Simulation summary

Ba2Ac2Mn4O11 (barium actinium manganese oxide) [Cmmm]; HSE06; largest magnitude of the magnetisation integrated over one Mn-centred atomic sphere 3.30 μ_B
Ti2S3 [R-3]; r2SCAN; worst-axis ρ_0λ 74.8 ×10⁻¹⁶ Ω m²
TiV4Mo intermetallic [P21/m]; r2SCAN; net magnetization 0.00 Bohr magnetons per atom
Hf2ON2 [C2]; r2SCAN; hole effective mass m_h* at 11° from the (001) normal 1.8 m_0; b-axis hole effective mass 3.4 m_0; hole effective mass at 11° from the a axis 3.6 m_0
Sc2VGaC [P4/mmm]; r2SCAN; R(450 nm) 49 %; R(550 nm) 50 %; R(633 nm) 48 %; R(650 nm) 48 %
Fr6PbF8 (francium lead fluoride) [R-3]; r2SCAN; energy above the ground-state hull 39 meV/atom; D_calc 6.96 g/cm3; ΔH_f (incl. SOC) -2.673 eV per atom
NbGaAl intermetallic [Cmcm]; r2SCAN; bare Drude plasma energy 4.27 eV; minimum unscreened ħω_p over polarizations 3.26 eV; lowest plasmon frequency 17.71 eV; solar absorptivity of the opaque material 49 %; T_lum (film thickness 10 nm) 27 %; width of the energy range where the principal components of Re ε differ in sign 0.00 eV
ScMgRh intermetallic [I4mm]; r2SCAN; computed VBM–CBM gap 0.00 eV
double perovskite Ba2MnMoO6 [Fm-3m]; GW (G0W0 from r²SCAN); computed VBM–CBM gap 2.04 eV
Fe4CoGa intermetallic [P4/mmm]; r2SCAN; Bader partial charge averaged over Fe sites 0.07 e; Bader partial charge averaged over Co sites -0.22 e; Bader partial charge averaged over Ga sites -0.05 e
MgInGa2 intermetallic [P4/mmm]; r2SCAN; bare plasma frequency ω_pl 9.50 eV; rms electron group velocity at E_F 14.4 ×10⁵ m/s; ρ_0 × λ 8.11 ×10⁻¹⁶ Ω m²; minimum plasma energy ħω_p 9.36 eV; highest plasma frequency ω_p in any direction 9.57 eV; figure of merit ρλ along the optimal transport axis 7.99 ×10⁻¹⁶ Ω m²
ZrMnSi (zirconium manganese silicide) [P4/nmm]; r2SCAN; E_f -0.72 eV per atom
ZnMn3O(PO4)3 [P21/m]; r²SCAN+U; electron effective mass 1.30 m_0
KZnP (potassium zinc phosphide) [P63/mmc]; r2SCAN; K 3p electron count per atom (filled states) 6.0; centre of gravity of the occupied K 3p states with respect to the top of the valence band -14.55 eV; Zn 3d electron count per atom (filled states) 10; centre of gravity of the occupied Zn 3d states with respect to the top of the valence band -7.10 eV; P 3p electron count per atom (filled states) 4.8; centre of gravity of the occupied P 3p states with respect to the top of the valence band -2.14 eV
MgNiRh2 intermetallic [P4/mmm]; r2SCAN; bare plasma frequency ω_pl 4.47 eV; rms electron group velocity at E_F 4.16 ×10⁵ m/s; ρ_0 × λ 11.0 ×10⁻¹⁶ Ω m²; minimum plasma energy ħω_p 4.45 eV; highest plasma frequency ω_p in any direction 4.52 eV; figure of merit ρλ along the optimal transport axis 10.9 ×10⁻¹⁶ Ω m²
SnSe (tin selenide) [Cmcm]; r²SCAN+rVV10; atomic volume 33.4 Å^3/atom [observed: SnSe (Fm-3m): volume = 27.27 Å³/atom (diffraction)]